Computed values

| Formula | Space group | System | experimental value | Theory | Remark | Result |
|---|---|---|---|---|---|---|
| NaBa4AgAs2Te2 | Pmmn, no. 59 | neutral tellurium monovacancy | - | r2SCAN+rVV10 | - | total magnetic moment difference (cell with one vacancy minus perfect cell) 0.83 μB |
| K3Au4Te4 | Pbam, no. 55 | - | - | r2SCAN | - | formation energy per atom -0.61 eV per atom |
| Ga2Al4O9 | P3c1, no. 158 | - | - | r2SCAN | - | elastic shear modulus 141 GPa; elastic modulus (E) 356 GPa |
| AgPtF6 | P-1, no. 2 | - | - | r2SCAN | - | mean atomic volume 13.6 Å^3/atom |
| GdLuO3 | R-3 | - | - | HSE06 | - | calculated Eg (direct) 5.82 eV |
| In7Ga24SbO48 | P1 | - | - | HSE06 | - | mean atomic volume 11.5 Å^3/atom |
| radium carbonate | Pnma, no. 62 | - | - | r2SCAN+rVV10 | - | magnetic moment 0.00 μB/atom |
| CaZrN2 | R-3m, no. 166 | - | - | r2SCAN | - | compression modulus 175 GPa |
| Sc6Cu6Be14Zn3 | R-3m, no. 166 | - | - | r2SCAN | - | formation energy per atom -0.24 eV per atom |
| ZnAlPS | Pmc21 | - | - | r2SCAN | - | magnetic moment 0.00 μB/atom |
| LiTlCd2Te4 | I-42m, no. 121 | - | - | r2SCAN+rVV10 | - | ρ_calc 5.76 g/cm^3; E_compound − E_competing phases 32 meV per atom; cohesive energy 2.60 eV per atom |
| CoMnScSbO6 | R3, no. 146 | (11-26)-oriented surface | - | r2SCAN | may be polar | surface energy σ 1.25 J/m^2 |
| rutile hafnia | - | - | - | r2SCAN | - | magnetic moment 0.00 μB/atom |
| stetindite (cerium(IV) silicate) | - | - | - | r2SCAN | - | ρ_calc 5.06 g/cm^3; E_compound − E_competing phases 22 meV per atom; cohesive energy 6.68 eV per atom |
| CsAlW2O8 | R-3m | - | - | DD-r2SCANH with spin-orbit coupling | - | excess of the smallest direct bandgap over the fundamental bandgap at the DD-r2SCANH level 0.00 eV |
| CaCu3Ti2Ta2O12 | Pn-3, no. 201 | - | - | r2SCAN | the magnetic order is undecided | magnetic moment 0.05 μB/atom |
| Cu2MgGeO4 | P2/c, no. 13 | - | - | r2SCAN | - | magnetic moment 0.00 μB/atom |
| L12 ThRh3 | - | - | formation enthalpy = -241 kJ/mol (high-temperature direct synthesis calorimetry) | r2SCAN | - | formation energy per atom -0.73 eV per atom |
| Ca11CuCo8Ge12O48 | C2, no. 5 | - | - | r2SCAN+U | - | magnetic moment 0.00 μB/atom |
| Mg11Ga18S36 | P1, no. 1 | - | - | r2SCAN | - | STH binding energy 0.49 eV; self-trapped hole (STH) level above Ev 1.38 eV |
| Sc9V6C14 | C2/m | compare: mixture | - | PBEsol against the same mixture relaxed again | - | formation energy with respect to competing phases (PBEsol) 12 meV per atom |
| Ti2AgCd | P4mm, no. 99 | - | - | r2SCAN | - | magnetic moment 0.00 μB/atom |
| MgIr8Ga7 | Pm-3m, no. 221 | neutral iridium monovacancy | - | r2SCAN | - | total magnetic moment difference (cell with one vacancy minus perfect cell) 0.00 μB |
| GeSbS3 | R-3, no. 148 | - | - | r2SCAN+rVV10 | - | elastic shear modulus 8 GPa; elastic modulus (E) 21 GPa |
| pyrochlore Lu2Ge2O7 | Fd-3m | (211) surface, against: GaAs | - | r2SCAN | a learned potential puts a cut that couldn't be used 0.41 J/m² lower | ionisation energy I at the semilocal level 7.00 eV; electron affinity (semilocal DFT) 2.99 eV |
| MgInGaS4 | P4122 | - | - | r2SCAN | - | magnetic moment 0.00 μB/atom |
| CuTaS3 | Pnma, no. 62 | (101)-oriented surface | - | r2SCAN | - | surface energy σ 0.30 J/m^2 |
| La15TcO15Se4S8F | Pm, no. 6 | - | - | r2SCAN | - | formation energy per atom -2.98 eV per atom |
| Ba2Ni2SnP | Cmc2_1, no. 36 | (100)-oriented surface | - | r2SCAN | - | surface energy σ 0.52 J/m^2 |
| HfMo6S14I4Br2Cl6 | C2/m, no. 12 | - | - | HSE06 | - | calculated band-gap energy 2.76 eV |
| strontium hafnate | Pnma, no. 62 | - | shear modulus = 87.9 GPa (orthorhombic perovskite, ceramic, 298 K, 91% dense, ultrasonic pulse-echo), Young's modulus = 220 GPa (perovskite, polycrystal, 91% dense) | HSE06 | - | B (HSE06) 165 GPa; G_HSE06 98 GPa; modulus of elasticity (HSE06) 245 GPa |
| GaSi2C4P | I-42m, no. 121 | - | - | r2SCAN | - | elastic shear modulus 191 GPa; elastic modulus (E) 446 GPa |